Computed values

| Formula | Symmetry | Case | Method | Result | measured |
|---|---|---|---|---|---|
| rhombohedral RuKO₃ | #148 | - | SCAN | density of states N(E) averaged over approximately EF ± 0.2 eV 0.483 states/eV per atom | - |
| monoclinic Al₄Ga₂InSc₃N₁₀ | #5 | - | hybrid DFT (HSE06) | computed Eg 3.77 eV | - |
| trigonal Mo₅WN₃ | #156 | (0001) in-plane biaxial strain of +2% | DFT-PBEsol | density of states N(E) averaged over approximately EF ± 0.2 eV 0.605 states/eV per atom; strain energy 15.38 meV per atom; direction-averaged in-plane stress σip (positive for tension) 9.420 GPa | - |
| monoclinic In₄ScY₃O₁₂ | #6 | - | rev-vdW-DF2 | average electron effective mass 0.40 m₀ | - |
| orthorhombic Al₄Cu₂Ni | #65 | - | AM05 | density of states N(E) averaged over approximately EF ± 0.2 eV 0.194 states/eV per atom | - |
| orthorhombic RuGe | #62 | - | PBEsol+DMFT | computed Eg 0.00 eV | RuGe (B20 cubic, P213): band gap = 0.15 eV (ceramic, electrical resistivity) |
| rhombohedral SnIr₃Ca₂ | #166 | - | DFT (r2SCAN) | average volume per atom 19.2 Å^3/atom | - |
| tetragonal GaRu₈ | #139 | - | hybrid DFT (HSE06) | density of states N(E) averaged over approximately EF ± 0.2 eV 0.530 states/eV per atom | - |